Calculated properties

revPBE+D3(BJ) predicts that ordered Sn0.5Ge0.25Si0.25 in Pmm2 ((100) biaxial strain, ε = -0.75%) has a computed band gap of 0.00 eV.
HSE06@PBE gives ordered Cs0.75Rb0.25Cl in Cmmm ((001) biaxial strain, ε = +1%) a computed band gap of 6.12 eV.
DFT-PBEsol gives ordered CdS0.6Se0.4 in R3m (+1.5% uniaxial deformation along [0001]) a computed band gap of 0.52 eV.
optB88-vdW gives Hf2Ta3V2C7 in R3m a computed band gap of 0.00 eV.
DFT-PBE predicts that NiPt3Pd2Au2 in Fmm2 ((010) biaxial strain, ε = +1.5%) has a computed band gap of 0.00 eV.
WC gives ordered AgCl0.5Br0.5 in P4/mmm a computed band gap of 0.00 eV.
GW (G0W0@LDA) gives CuSbI4 in P2/m a computed band gap of 0.94 eV.
DFT (LDA) predicts that KY2AgO4 in C2/m has a computed band gap of 1.99 eV.
DFT (LDA) gives Pb3SO6 in P21/m a computed band gap of 2.74 eV.
WC predicts that Ti4SiPd in P-6m2 has a computed band gap of 0.00 eV.
LAK gives Co6ZrSiGe5 in P6mm ((0001) biaxial strain, ε = -1.5%) a computed band gap of 0.00 eV.
DFT-PBEsol predicts that KNaO in F-43m (external pressure of 20 GPa) has a computed band gap of 2.76 eV.
Experimentally, unstrained BaZr0.5Sn0.5O3 (alloy, Pm-3m) has a band gap of 4.2 eV (UV-vis diffuse reflectance at room temperature). HSE06@PBE gives Ba2ZrSnO6 in P4/mmm ((001) biaxial strain, ε = +2.4%) a computed band gap of 3.42 eV.
optB86b-vdW gives TaReS4 in P-6m2 (external pressure of 1 GPa) a computed band gap of 0.00 eV.
Measurements on Sb2S3 (orthorhombic, Pnma) find a band gap of 1.7 eV (300 K). DFT (LDA) gives Sb2S3 in C2/m a computed band gap of 0.42 eV.
DFT-HSE06 predicts that ZnSiN2 in R3m has a computed band gap of 1.84 eV.